Simulation summary

Fe3 Ge1 (Fm$\bar{3}$m), +1.2% strain applied along the [111] axis; PBEsol+SOC; density of states N(E) averaged over approximately E$_{F}$ ± 0.2 eV 0.882 states/eV per atom; largest atomic spin magnetic moment 2.539 μ_B; largest orbital moment magnitude on any atom 0.051 μ_B [experiment: unstrained Fe3 Ge1 (Pm-3m): ordered moment = 2.2 μB (for Fe, magnetization and Mossbauer spectroscopy)]
As1 Sr4 (Pm$\bar{3}$m), keeping the Ba$_{4}$As lattice; DFT (r2SCAN) (remark: doubtful: the average over energy may be far from the value at the Fermi level itself, and can even change the other way); density of states N(E) averaged over approximately E$_{F}$ ± 0.2 eV 1.270 states/eV per atom